Calculated properties

KBrCl (I4/mmm) by HSE06 -> calculated smallest direct band-gap energy E_g,dir 3.41 eV
Si2P4O3F2 (P21), gap: G0W0, wavelength: 589, thickness: 500 by G₀W₀@r²SCAN -> calculated G₀W₀ quasiparticle gap to which the spectrum is aligned 2.08 eV
PtHgO2 (C2/m) by optB86b-vdW -> ΔE_f -0.4 eV atom⁻¹
dithallium tritelluride (Tl2Te3) (C2/c) by r2SCAN -> magnetic moment per atom 0.0 μ_B/atom
CoSr2H4 (I4/mmm) by r2SCAN -> ΔE_f -0.4 eV atom⁻¹
lead hafnate (PbHfO3) (P4/mbm) by HSE06 -> calculated smallest direct band-gap energy E_g,dir 3.31 eV, volumetric mass density 10.34 g cm⁻³, E_hull (compound itself excluded from the hull) 56 meV atom⁻¹ [experiment: PbHfO3 (perovskite, Pbam): band gap = 3.4 eV (optical measurement)]
CdBa2Te (Fm-3m) by r²SCAN+rVV10 -> volumetric mass density 5.86 g cm⁻³, E_hull (compound itself excluded from the hull) 291 meV atom⁻¹, cohesive energy 3.01 eV atom⁻¹, DOS(E_F) 1.00 per eV per atom
MgIr2Al2 (I4/mmm) by r²SCAN+rVV10, from the optical spectrum -> Drude plasma frequency 2.62 eV
RbNaP2O6 (P1) by r²SCAN+rVV10 -> volumetric mass density 3.02 g cm⁻³, cohesive energy 5.06 eV atom⁻¹
CuSc3 (P4/mmm) by the learned potential PET-MAD, at its own relaxed structure and not DFT's -> MLIP-relaxed volume 21.17 Å³/atom, MLIP formation energy (MLIP-relaxed structures) -0.106 eV atom⁻¹, MLIP energy above competing phases (MLIP-relaxed structures) 54 meV atom⁻¹
Li8Ca3MgF16 (P4/nmm), compare: mixture by RPBE against the same mixture -> energy above the competing-phase mixture (RPBE) 21 meV atom⁻¹
mercury indium sulfide (HgIn2S4) (I-4) by G₀W₀@r²SCAN (with r²SCAN's spin-orbit coupling added) -> calculated E_g^dir (G0W0+SOC) 2.35 eV, calculated energy difference between the lowest direct and fundamental quasiparticle gaps (G₀W₀ including spin–orbit coupling) 0.00 eV
Ag2Na2I (R-3m) by r²SCAN+rVV10 -> ΔE_f -0.4 eV atom⁻¹
Cu3K3P2 (R-3m), temperature: 600, doping: 19 by a relaxation time of 10 fs in r²SCAN -> (S²σ)_max for electron doping (CRTA, τ = 10 fs, T = 600 K) 43.4 μW/(cm K²), maximum p-type power factor at 600 K (τ = 10 fs) 32.6 μW/(cm K²)
PtIrRa4 (R-3m) by r2SCAN -> magnetic moment per atom 0.0 μ_B/atom
SrSiH6 (R-3m) by rev-vdW-DF2 -> volumetric mass density 2.61 g cm⁻³
SrRb2Cl4 (I4/mmm) by r²SCAN+rVV10 -> magnetic moment per atom 0.0 μ_B/atom
TiNaCsSe3 (Cmcm) by r²SCAN+rVV10 -> atomic volume 30 Å³/atom
zirconium silicon selenide (ZrSiSe) (P4/nmm) by r2SCAN -> volumetric mass density 5.84 g cm⁻³, E_hull (compound itself excluded from the hull) -87 meV atom⁻¹, cohesive energy 5.50 eV atom⁻¹, DOS(E_F) 0.08 per eV per atom [experiment: density = 5.98 g/cm³ (tetragonal, X-ray density)]
Rb2Al2Sb2O7 (P-3m1) by r2SCAN -> magnetic moment per atom 0.0 μ_B/atom
NbGa3Ra3Si2O14 (P321) by r2SCAN (remark: without LO-TO splitting) -> highest Γ-point phonon frequency 998 cm⁻¹
α-aluminum oxide (R-3c) by HSE06 -> magnetic moment per atom 0.0 μ_B/atom
thallium(I) tetrafluoroborate (TlBF4) (I41/amd) by HSE06, of the electrons alone, at long wavelengths -> linear birefringence 0.005, refractive index 1.473
CuYPbS3 (Cmcm) by DD-r²SCANH with spin-orbit coupling -> calculated band gap 2.1 eV
Co8S9Cl60 (P3) by r2SCAN -> magnetic moment per atom 0.0 μ_B/atom
Th3P4-type Th3As4 by r2SCAN -> magnetic moment per atom 0.0 μ_B/atom
Rh2CaBaH6 (P4/mmm) by r2SCAN -> volumetric mass density 6.00 g cm⁻³, E_hull (compound itself excluded from the hull) 44 meV atom⁻¹, cohesive energy 3.48 eV atom⁻¹, DOS(E_F) 0.18 per eV per atom
Zn4LiP3 (Cm) by r2SCAN -> m_h* along the heaviest direction 0.59 mₑ, energy separation between the highest and second-highest valence bands at the VBM k-point 0.03 eV, minimum CB to CB+1 separation ΔE_min around the CBM 1.34 eV, smallest separation ΔE_min to the next band for near-edge hole states 0.01 eV, heavier-carrier mean m* 0.38 mₑ
PdLi2S2 (Immm) by HSE06 -> calculated band gap 1.9 eV
InBr (Cmcm) by r2SCAN -> calculated band gap 1.3 eV [experiment: band gap = 2.13 eV (an indirect exciton gap, at 2 K, by wavelength-modulated absorption, on a single crystal)]
NbAgS2 (P63/mmc) by r²SCAN+rVV10 -> ΔE_f -0.9 eV atom⁻¹
BiMg2O2(PO4) (Pnma) by r2SCAN -> volumetric mass density 5.20 g cm⁻³, E_hull (compound itself excluded from the hull) -6 meV atom⁻¹, cohesive energy 5.11 eV atom⁻¹